Simulation summary

LaSb2 (space group Cmce), +2.4% biaxial strain in the (001) plane / DFT (PBEsol) (remark: doubtful) / density of states within about 0.4 eV of the Fermi level 0.445 states/eV per atom / energy relative to the unstrained cell 10.12 meV/atom
VNbO4 (space group P21/c), no spin / DFT (PBEsol) / density of states within about 0.4 eV of the Fermi level 0.745 states/eV per atom
TiTaW2Co12 (space group Amm2), -1.5% biaxial strain in the (001) plane / DFT (PBEsol) / density of states within about 0.4 eV of the Fermi level 0.948 states/eV per atom / mean in-plane stress, positive in tension -9.200 GPa
SnSi7C4Ge4 (space group P3m1) / DFT-LDA / density of states within about 0.4 eV of the Fermi level 0.144 states/eV per atom
Ru4RhCoAl6 (space group P4mm), +2.25% biaxial strain in the (001) plane / DFT (PBEsol) (remark: doubtful) / density of states within about 0.4 eV of the Fermi level 0.578 states/eV per atom
MnBi (space group P63/mmc), spins alternating (0001) planes / RPBE / density of states within about 0.4 eV of the Fermi level 0.815 states/eV per atom / largest spin moment on one atom 3.647 μB; vs lab value: MnBi (P63/mmc): ordered moment 4.18 μB (for Mn, 10 K, neutron powder diffraction)
Fe7Co6Ni (space group P2/m), +1% biaxial strain in the (001) plane / DFT (PBEsol) / density of states within about 0.4 eV of the Fermi level 0.853 states/eV per atom / spin polarisation near the Fermi level -64.46 % / largest spin moment on one atom 2.790 μB
Ta2NbCN2 (space group Imm2), +2% biaxial strain in the (001) plane / DFT (PBE) / density of states within about 0.4 eV of the Fermi level 0.248 states/eV per atom / energy relative to the unstrained cell 15.95 meV/atom / mean in-plane stress, positive in tension 10.58 GPa
Hf3Zr3AlGe (space group R-3) / LAK / density of states within about 0.4 eV of the Fermi level 1.026 states/eV per atom
IrCuAs2I2 (space group P21/c), at 8 GPa / PBE+D3(BJ) / density of states within about 0.4 eV of the Fermi level 0.432 states/eV per atom
KCd13 (space group Fm-3c) / PW91 / density of states within about 0.4 eV of the Fermi level 0.244 states/eV per atom
ZrCo6Si6 (space group P6/mmm) / BLYP / density of states within about 0.4 eV of the Fermi level 0.667 states/eV per atom